DFT results

compound	space group	case	method	volume [Å³/atom]	experimental value
rhombohedral SrNbO3 (strontium niobium oxide)	R-3c	-	DFT (PBEsol)	12.9	SrNbO3 (Pnma): volume = 13.07 Å³/atom (diffraction)
monoclinic CsNaK2I4 (cesium sodium potassium iodide)	P2/m	-	MS-PBEl	49.7	-
rhombohedral Sc2SiGeS6	R3	-	rVV10	21.9	-
trigonal GeSi10C	P3m1	-3% (0001) biaxial strain	MACE-MPA-0 (machine-learned potential)	18.3	-